Calculated properties

## GeMn₃Nb₂ (space group R3̄m, No. 166)
GGA-PBEsol results
remark: without LO-TO splitting
maximum zone-center phonon frequency (no LO-TO splitting): 398 cm^-1

## AcCuO₆S (space group P312, No. 149)
GGA-PBEsol results
remark: without LO-TO splitting
maximum zone-center phonon frequency (no LO-TO splitting): 752 cm^-1

## K₂Se₄TaTl (space group I4̄2m, No. 121)
r2SCAN meta-GGA results
remark: without LO-TO splitting
maximum zone-center phonon frequency (no LO-TO splitting): 271 cm^-1

## Ge₂W (space group I4/mmm, No. 139), +1% biaxial strain parallel to (001)
SevenNet-l3i5 (machine-learned potential) results
remark: without LO-TO splitting
maximum zone-center phonon frequency (no LO-TO splitting): 259 cm^-1

## MoNiSi₂ (space group Cm, No. 8)
MACE-MPA-0 (machine-learned potential) results
remark: without LO-TO splitting
maximum zone-center phonon frequency (no LO-TO splitting): 289 cm^-1

## CaNi3Al2 (space group P6/mmm), at 4 GPa
DFT-LDA results
remark: without LO-TO splitting
maximum zone-center phonon frequency (no LO-TO splitting): 427 cm^-1

## BiGe₂InSe₅ (space group Cm, No. 8)
PET-OMat-S (machine-learned potential) results
remark: without LO-TO splitting
maximum zone-center phonon frequency (no LO-TO splitting): 187 cm^-1

## Ir₅Ti (space group Cmmm, No. 65)
r2SCAN meta-GGA results
remark: without LO-TO splitting
maximum zone-center phonon frequency (no LO-TO splitting): 262 cm^-1

## AgAlS₂ (space group P4̄m2, No. 115), under an applied pressure of 1.5 GPa
DFT-LDA results
remark: without LO-TO splitting
maximum zone-center phonon frequency (no LO-TO splitting): 470 cm^-1

## S₅SeZr₃ (space group Cm, No. 8)
PET-MAD-S 1.6+D3(BJ) (machine-learned potential) results
remark: without LO-TO splitting
maximum zone-center phonon frequency (no LO-TO splitting): 330 cm^-1

## Ti2VPd (space group P42/mmc)
r2SCAN meta-GGA results
remark: without LO-TO splitting
maximum zone-center phonon frequency (no LO-TO splitting): 328 cm^-1

## TaNbW2C3 (space group R3m)
PET-MAD-S 1.6 (machine-learned potential) results
remark: without LO-TO splitting
maximum zone-center phonon frequency (no LO-TO splitting): 698 cm^-1

## ordered Mg₀.₂₅Cd₀.₅Hg₀.₂₅S (space group Pm, No. 6)
PET-MAD-S 1.6 (machine-learned potential) results
remark: without LO-TO splitting
maximum zone-center phonon frequency (no LO-TO splitting): 335 cm^-1

## YPt3P (space group P4mm), -3% biaxial strain in the (001) plane
HSE06 hybrid DFT results
remark: without LO-TO splitting
maximum zone-center phonon frequency (no LO-TO splitting): 460 cm^-1

## ordered GeS₀.₅Se₁.₅ (space group Pm, No. 6)
r²SCAN+D3(BJ) results
remark: without LO-TO splitting
maximum zone-center phonon frequency (no LO-TO splitting): 339 cm^-1

## Br₃Rb (space group P1̄, No. 2)
HSE06 hybrid DFT results
remark: without LO-TO splitting
maximum zone-center phonon frequency (no LO-TO splitting): 168 cm^-1

## chalcopyrite-type GeP₂Zn, +1% biaxial strain parallel to (110)
vdW-DF2 results
remark: without LO-TO splitting
maximum zone-center phonon frequency (no LO-TO splitting): 333 cm^-1
experiment: unstrained GeP2Zn (I-42d): highest zone-centre phonon 399 cm⁻¹ (optical phonon spectroscopy)

## CuLaSi (space group P6₃/mmc, No. 194), -4.5% [112̄0] uniaxial strain, lateral dimensions fixed
GGA-PBEsol results
remark: without LO-TO splitting
maximum zone-center phonon frequency (no LO-TO splitting): 333 cm^-1

## Al₂CdSeTe₃ (space group P1, No. 1), +1.5% [010] uniaxial strain
GGA-PBEsol results
remark: without LO-TO splitting
maximum zone-center phonon frequency (no LO-TO splitting): 343 cm^-1

## HfIn₅ (space group Cmmm, No. 65)
HSE06 hybrid DFT results
remark: without LO-TO splitting
maximum zone-center phonon frequency (no LO-TO splitting): 150 cm^-1

## RhGeO4 (space group Cmmm), +2% uniaxial strain along [010]
r2SCAN meta-GGA results
remark: without LO-TO splitting
maximum zone-center phonon frequency (no LO-TO splitting): 780 cm^-1

## GeMgS₄Tl₂ (space group I4̄2m, No. 121)
PET-MAD-S 1.6 (machine-learned potential) results
remark: without LO-TO splitting
maximum zone-center phonon frequency (no LO-TO splitting): 388 cm^-1

## Mo₃Nb₄Pt (space group Pmmm, No. 47)
HSEsol results
remark: without LO-TO splitting
maximum zone-center phonon frequency (no LO-TO splitting): 271 cm^-1

## Al₂BiLaO₆ (space group R3, No. 146)
MACE-MPA-0 (machine-learned potential) results
remark: without LO-TO splitting
maximum zone-center phonon frequency (no LO-TO splitting): 705 cm^-1